Simulation summary

- Ca₂Pd₃Zn (#166): r2SCAN+SOC formation energy from the elements -0.73 eV per atom
- Al₅As₃P₂ (#119), (110) biaxial strain, ε = -2%: DFT-PBEsol volume 21.4 Å^3/atom
- ClI₂Li₃ (#44): mTASK CBM effective mass 0.51 m₀
- MgS₃TeZn₃ (#156): r2SCAN+D4 volume 22.3 Å^3/atom
- PtRh₂Ru (#119): DFT (r2SCAN) (remark: without LO-TO splitting) top zone-centre optical mode 215 1/cm
- I₆Rb₂Se (#225): hybrid DFT (HSE06) ρ 4.348 g/cm^3, mean nearest-neighbor separation 3.081 Å, cell parameter a 11.56 Å, mean first-shell distance at the I site 2.794 Å
- Cu₂HgSe₂SiTe₂ (#5): DFT (r2SCAN) formation energy from the elements -0.24 eV per atom
- LaNa₂S₃ScSe (#6), under biaxial strain of +2% in the (010) plane, other dimensions fixed: DFT (r2SCAN) (remark: without LO-TO splitting) top zone-centre optical mode 271 1/cm
- IrSi (#14): HSE12s volume 13.5 Å^3/atom [lab value: IrSi (Pnma): volume = 13.99 Å³/atom (diffraction)]
- TiAlB4 (P6/mmm), 1 + 1 superlattice: PET-MAD-S 1.6 (machine-learned potential) formation energy from the elements -0.53 eV per atom
- Fe2P-type BaCl₂: DFT-PBEsol formation energy from the elements -2.65 eV per atom [lab value: BaCl2 (Pnma): formation enthalpy = -858.5 kJ/mol (298 K, experimental value from the JANAF tables)]
- MgSr₂Zn (#123), applied [100]–[001] shear of +3.38%: HISS lowest optical phonon frequency at Γ (imaginary shown as negative) 75.23 1/cm
- C₄HfSiZr₂ (#156), (112̄0) biaxial strain, ε = -1.5%: hybrid DFT (HSE06) calculated smallest direct gap 1.695 eV
- AuIr₃ (#65): DFT-PBEsol volume 14.7 Å^3/atom
- Ge₂Pt (#225), in the PtSn₂ lattice: rev-vdW-DF2 (remark: doubtful) average electron speed at the Fermi level 6.720 10⁵ m/s
- YOs2GeAs (I4mm): hybrid DFT (HSE06) calculated E_gap 0.00 eV
- CuMg₄Tl (#97): hybrid DFT (HSE06) compression modulus 47 GPa
- Mg₂O₇Si₂Sr (#44): DFT-PBEsol (remark: doubtful) hole effective mass (harmonic mean over directions) 3.332 m₀
- Au₅V (#123): DFT-PBEsol (remark: not the ground state; doubtful) compression modulus 180 GPa
- Ta5Pd (Cmmm): DFT (LDA) electronic density of states near the Fermi level (within about 0.2 eV) 0.822 states/eV per atom
- Se₄Sn₅Te (#139): DFT (LDA) volume 26.7 Å^3/atom
- CdSe₃TeZn₃ (#8), -3% [001] uniaxial strain: hybrid DFT (HSE06) calculated E_gap 1.40 eV
- AuNaORb₂ (#123): SOGGA11 CBM effective mass 0.46 m₀
- Al₃Ga₂InN₆ (#8), (001) biaxial strain, ε = -1.5%: PET-OMAD-S+D3(BJ) (machine-learned potential) energy difference ΔE with respect to the unstrained lattice 6.554 meV per atom, mean in-plane stress (negative in compression) -6.339 GPa
- AgAl₃Si₂Zr₃ (#189): HSE12s+SOC calculated E_gap 0.00 eV
- delafossite AgGaO₂ (#166): PET-OMAD-S (machine-learned potential) lowest optical phonon frequency at Γ (imaginary shown as negative) 79.57 1/cm
- Al₂HfRh₆Sc₃ (#71): DFT-PBEsol ρ 8.922 g/cm^3, mean nearest-neighbor separation 2.666 Å, cell parameter a 4.390 Å, lattice parameter b 6.344 Å, lattice constant c 13.16 Å, average distance between Hf and its 8 nearest neighbours 2.706 Å
- Hf2ZnN (R-3m): PET-MAD-S 1.6 (machine-learned potential) compression modulus 133 GPa
- BrCsF₆ (#166): PET-OMat-S+D3(BJ) (machine-learned potential) (remark: without LO-TO splitting) top zone-centre optical mode 537 1/cm [lab value: BrCsF6 (R-3): highest zone-centre phonon = 562 cm⁻¹ (powder, Raman)]
- Ga₃La₂Y (#123): hybrid DFT (HSE06) electronic density of states near the Fermi level (within about 0.2 eV) 0.351 states/eV per atom, G_Hill 36.19 GPa, aggregate Young's modulus Y (VRH) 90.34 GPa, C11 87.11 GPa, C12 46.51 GPa, C13 44.72 GPa
- Cu₃GeLa₂ (#25), in the La₂Zn₃Ge lattice: DFT-PBEsol EPC constant λ 0.579, electron mean free path at 300 K 3.745 nm
- Al₂As₅BGa₂ (#160): PET-OMat-S+D3(BJ) (machine-learned potential) formation energy from the elements -0.16 eV per atom